{"compound": "amorphous In-Zn oxide (In:Zn = 1:5)", "system": "In atom (bonded to 5 O; 2.90 Å from the defect) at interstitial H (charge +1; as a hydroxyl; nearest metals Zn at 2.3 Å, Zn at 2.3 Å, Zn at 2.6 Å, Zn at 2.6 Å and Zn at 2.7 Å)", "method": "r2SCAN meta-GGA", "remark": "such values missed their lab check, which had only other elements; a learned potential made the glass", "indium-115 quadrupolar coupling C_Q [MHz]": 192, "quadrupolar asymmetry parameter ηQ": 0.33}
{"compound": "reaction Co(tmeda)Cl2* + O* → Co(CH3N(CH3)CH2CHN(CH3)CH3)Cl2* + OH* on Co(0001)", "system": "tmeda: tetramethylethylenediamine", "method": "r2SCAN+rVV10//rev-vdW-DF2", "remark": "this method puts whole depositions too far uphill; a bond is so stretched that an adsorbate may be little more than its pieces", "reaction energy for separately adsorbed reactants and products [eV]": 1.13}
{"compound": "AlN (aluminum nitride)", "system": "Ni at the Al position, charge 0, spin 3/2, about C3v symmetry, nucleus: Al with 4 N at 1.89 to 1.90 Å, 3.07 Å from the atom with the most spin, mean of 3 alike", "method": "HSE06 hybrid DFT", "e²qQ/h of ²⁷Al [MHz]": 1.79, "electric field gradient asymmetry parameter": 0.14, "integrated spin magnetization in the atom's Voronoi volume [electrons]": 0.006, "atomic p spin population ρp (PAW sphere) [electrons]": 0.001, "d-orbital spin population in the atom's PAW sphere [electrons]": 0.002}
{"compound": "Sb_5 cluster on H-terminated 4H-SiC(0001) (one H per top-layer Si atom)", "system": "minimum-energy configuration found, non-reacted with the surface", "method": "rev-vdW-DF2", "remark": "the same calculation in r2SCAN+rVV10 missed its lab check; rests on an intact structure that is metastable against reacting with the surface", "energy released per atom when isolated adatoms aggregate into the cluster (positive if exothermic) [eV]": 2.21, "adatom detachment energy (one atom, final state an isolated adatom) [eV]": 1.60}
{"compound": "bare Si(111) reconstructed 2×2 with adatoms and rest atoms", "system": "S atom (bonded to H and C, and to Si of the surface) of intact adsorbed EtSH, areal coverage of 0.65 per square nanometer", "method": "HSE06 ΔSCF on r2SCAN+rVV10 geometries", "remark": "not checked against measurements; the real surface's full reconstruction is left out; at best metastable, as a reacted form is lower; less sure, as electrons probably drifted into a level that the hole pulls down", "shift in sulfur 2p3/2 binding energy from that of sulfur bonded to hydrogen and carbon in ethanethiol vapour [eV]": 0.27}
{"compound": "hydroxylated (001) surface of anatase TiO₂ with 4.7 terminal OH groups per nm²", "system": "N atom (bonded to 3 C; one of 2 alike) of intact adsorbed 1,3-dimethylimidazol-2-ylidene, areal coverage of 0.78 per square nanometer", "method": "r2SCAN on r2SCAN+rVV10 geometries", "remark": "the real surface's full reconstruction is left out; at best metastable, as a reacted form is lower", "Bader atomic charge q(N) in the electronic ground state [e]": -1.33, "Bader charge on N in the core-hole state, including the charge of the hole [e]": -1.22, "increase in the adsorbate's Bader electron population with the core hole (an overestimate of the charge transfer)": 0.17}
{"compound": "amorphous indium-zinc oxide (1:2 In:Zn)", "system": "Zn atom (bonded to 4 O; 2.97 Å from the defect) at interstitial H (charge +1; as a hydroxyl; nearest metals Zn at 2.5 Å, Zn at 2.6 Å, Zn at 2.6 Å, Zn at 2.7 Å and Zn at 2.9 Å)", "method": "r2SCAN meta-GGA", "remark": "such values missed their lab check; a learned potential made the glass", "⁶⁷Zn C_Q [MHz]": 16.7, "quadrupolar asymmetry parameter ηQ": 0.26}
{"compound": "amorphous SnO2", "system": "one He atom, at one cell's bottleneck, in a ring of 4 Sn and 4 O atoms, centred 1.56 Å from the nearest atom of the undisturbed glass, closest contacts He to O 1.96 Å and He to O 1.98 Å", "method": "r2SCAN+rVV10", "remark": "a learned potential made the glass", "length of the diffusive jump over the energy barrier [angstrom]": 4.6, "largest net atomic displacement in the glass network on barrier crossing [angstrom]": 0.3, "barrier height of that single hop above the higher of its two minima, at coarser numerical settings [eV]": 0.75, "Em of that single hop from its lower-energy site (coarser settings) [eV]": 1.36}
{"compound": "hydroxyl-covered (0001) facet of hexagonal-phase La₂O₃ (10.0 OH/nm²)", "system": "band of the antisymmetric Si-C stretch of CH3 bonded to Si (mixed with the rock of CH3 bonded to Si; 2 modes per cell) at the reacting site after the step O-H* + SiMe3(NMe2) → O-SiMe3* + HNMe2, 1.2 nm² per periodic cell", "method": "DFT (PBEsol)", "remark": "such values missed their lab check in r2SCAN+rVV10; one of several forms of this termination; the product may have lower forms", "intensity-weighted band center in the harmonic approximation [1/cm]": 648}
{"compound": "amorphous indium-gallium oxide (1:1 In:Ga)", "system": "O atom (bonded to 3 In; 2.55 Å from the defect) at an O vacancy holding one H (charge -1; as H on metal; the missing O was bonded to 1 In and 2 Ga; nearest metals Ga at 1.6 Å, Ga at 1.6 Å, In at 2.3 Å, In at 3.4 Å and Ga at 3.6 Å)", "method": "r2SCAN meta-GGA", "remark": "not checked against measurements; a learned potential made the glass; metals trap two of the electrons, and in HSE06 such forms are almost never as stable as charge +1; without the cell's charged background, about 0.2 eV higher per unit of positive charge; with the core hole its sign may differ", "initial-state ΔBE(O 1s) vs. the O mean in the defect-free film [eV]": -0.61, "initial-state chemical shift of the O 1s XPS binding energy from the same atom's defect-free value [eV]": -0.24}
{"compound": "C", "space_group": "Fd-3m", "system": "S on C's site next to S on C's site, charge -1, spin 1/2, about Cs symmetry, nucleus: S with 5 C at 1.79 to 1.92 Å and 1 S at 2.35 Å, part of the defect, 2.35 Å from the atom with the most spin", "method": "HSE06 hybrid DFT", "remark": "the isotropic part lacks core polarization", "³³S HFC tensor principal component (smallest in magnitude) [MHz]": 96.6, "³³S principal hyperfine coupling constant of intermediate magnitude [MHz]": 96.7, "largest-magnitude principal value of the ³³S hyperfine tensor [MHz]": 107}
{"compound": "amorphous indium-gallium oxide (2:1 In:Ga)", "system": "O atom (bonded to 4 In at 2.06 to 2.43 Å), defect-free, melt-quenched sample 4", "method": "HSE06 on r2SCAN geometries", "remark": "such values missed their lab check; a learned potential made the glass", "¹⁷O quadrupolar coupling constant C_Q [MHz]": -4.46}
{"compound": "amorphous In-Ga-Zn oxide (In:Ga:Zn = 2:1:2)", "system": "metal with the most spin at an O vacancy holding one H (charge 0; with one electron trapped on metals)", "method": "r2SCAN meta-GGA", "remark": "not checked against measurements; a learned potential made the glass; this method's Ga and In couplings were 30 to 70% too small in two measured radicals; the isotropic part lacks core polarization; such forms are almost never the stable ones; some sites may ionize in a larger cell; some sites have a separate and much higher structure than the next lower charge's", "¹¹⁵In isotropic hyperfine interaction, mean over 8 In sites [MHz]": 4352, "¹¹⁵In contact hyperfine constant (min over sites where that atom is In, N = 8) [MHz]": 1930, "¹¹⁵In isotropic hyperfine parameter a_iso (upper end of the range over 8 sites where that metal is In) [MHz]": 6523, "1σ scatter of the ¹¹⁵In Fermi contact term A_iso across 8 sites where that is In [MHz]": 1801, "¹¹⁵In Fermi-contact hyperfine coupling, mean of the 3 sites with 3 bonded O [MHz]": 5221, "¹¹⁵In Fermi-contact hyperfine coupling, mean of the 5 sites with 4 bonded O [MHz]": 3830}
{"compound": "the second intermediate in the aqueous oxidation of the Si-Si bond of SiHF-Si on an edge of a ten-atom cage cut from silicon and capped with H, as on a (100) face (a cluster model of silicon) by H2O2 with F⁻", "system": "3 further explicit waters, etchant at 1 mol/L, its parts already together, multistep oxidation; at this point: adduct", "method": "ωB97M-V/SMD//B3LYP-D4", "Si-Si Wiberg bond order (bond to the leaving group)": 0.92, "partial charge on the central Si from IAO population analysis [e]": 0.77, "intrinsic atomic orbital (IAO) charge of the departing silicon [e]": -0.01, "Wiberg bond order of the new Si–O bond": 0.40}
{"compound": "W", "space_group": "Im-3m", "system": "Y on W's site at the 1/2⟨111⟩ 71° mixed dislocation, Burgers vector 1/2⟨111⟩, line along ⟨111⟩, glide plane (110), one defect per 8.2 Å of line", "method": "r2SCAN on PBEsol geometries", "remark": "this method missed its lab check", "segregation energy to the dislocation, sign chosen so that positive means attraction [eV]": 1.83}
{"compound": "SiO2 on Si0.5Ge0.5(001) strained to Si", "system": "Si dangling bond (backed by two Si and one Ge, a model of the Pb1 centre) near the interface, 1.0 Å into the Si0.5Ge0.5 from interface 1, total charge 0, reaction: Si• + HF → Si-F + H", "method": "HSE06 hybrid DFT", "remark": "one path at one site in one model; not checked against measurements", "reaction energy for infinitely separated reactants and products [eV]": 0.60}
{"compound": "Cl_ad on TaSi₂(101̄2) (Si termination)", "system": "1.0 Cl atoms per nm², energetically preferred site", "method": "rev-vdW-DF2", "remark": "a host atom moved far off its site", "vertical position of Cl above the clean surface's outermost atoms [angstrom]": 0.52, "shortest Cl–Ta distance [angstrom]": 2.50, "shortest Cl–Si distance [angstrom]": 2.73, "QTAIM charge of Cl [e]": -0.62}
{"compound": "monoclinic hafnium oxide", "space_group": "P2₁/c, monoclinic", "system": "complex of a vacant O site and Y at the Hf position, 3-fold Hf-coordinated O site, mean distance 2.08 Å, total magnetic moment 0 μB for q = +1 and 1 μB for q = 0, metastable configuration for q = 0", "method": "HISS", "remark": "such values missed their lab check", "vertical optical emission energy, conduction band to defect, charge +1 before capture [eV]": 0.63, "vertical defect-to-conduction-band transition energy, initial charge 0 [eV]": 3.42}
{"compound": "TiSi", "space_group": "Pnma", "system": "interstitial Zn", "method": "r2SCAN meta-GGA", "partial charge on zinc from Bader analysis [e]": -0.69, "Zn magnetic moment [μB]": 0, "trace of the relaxation volume tensor [Å^3]": 17.2, "closest Zn-Ti contact [angstrom]": 2.33, "closest Zn-Si contact [angstrom]": 2.34}
{"compound": "Al₇InN₈", "space_group": "Cm, monoclinic", "system": "Li at the Al position, ordered alloy, Wyckoff position 2a, coordinated by 4 N at an average distance of 1.91 Å", "method": "DD-RSH-CAM", "remark": "a lower state may be missing; a further charge may be stable", "highest stable charge state [e]": 4, "lowest value of q among the stable charge states [e]": -2}
{"compound": "the third transition state in the aqueous cleavage of the Si-N bond of SiCl(OH)2-NHSiH3 (a cluster model of nitride with leftover Cl) by HO2⁻ (keeping its O-O bond)", "system": "3 further explicit waters, etchant at 1 mol/L, associative path; at this point: H transfer", "method": "ωB97M-V/SMD//B3LYP-D4", "bond order (Wiberg) of the Si–N linkage to the departing fragment": 0.40, "partial charge on the central Si from IAO population analysis [e]": 1.69, "intrinsic atomic orbital (IAO) charge of the departing nitrogen [e]": -0.93}
{"compound": "Nb (niobium)", "space_group": "Im3̄m, cubic", "method": "r2SCAN meta-GGA", "cell volume per atom [Å3/atom]": 18.0, "expt.": "volume 17.98 Å³/atom (diffraction)"}
{"compound": "MoOCl₄ on Al/Mo(110) at an Al precoverage of 14.3 atoms/nm²", "system": "slab cell with a surface area of 1.12 nm²", "method": "optB88-vdW//rev-vdW-DF2", "remark": "the same calculation in rev-vdW-DF2 missed its lab check on clean surfaces; it may split as it lands; an adsorbed state may be short-lived; the clean surface was searched harder than the layer", "E_ads − E_ads(clean surface), positive if weaker [eV]": 1.69}
{"compound": "Al₃Ni₂", "space_group": "P3̄m1, trigonal", "system": "vacancy-assisted Pt migration, Ni-substitutional, in a pair with V_Ni, rich limits at Δμi = 0 or zero vacancy formation energy, whichever is reached first, without other compounds", "method": "RPBE on r2SCAN geometries", "remark": "the same calculation in r2SCAN missed its lab check; diffusion in real samples may be far faster", "activation energy of diffusion with equilibrium vacancies, Ni-rich [eV]": 4.30, "activation energy of diffusion with equilibrium vacancies, Al-rich [eV]": 2.82}